| compound | space group | theory | volume per atom [Å³ per atom] | measured |
|---|---|---|---|---|
| Nb<sub>2</sub>Si (niobium silicide) | No. 62 | DFT-r2SCAN | 16 | - |
| VO<sub>2</sub> (vanadium oxide) | No. 61 | r2SCAN+U | 10 | VO2 (P21/c): volume = 9.84 Å³/atom (diffraction) |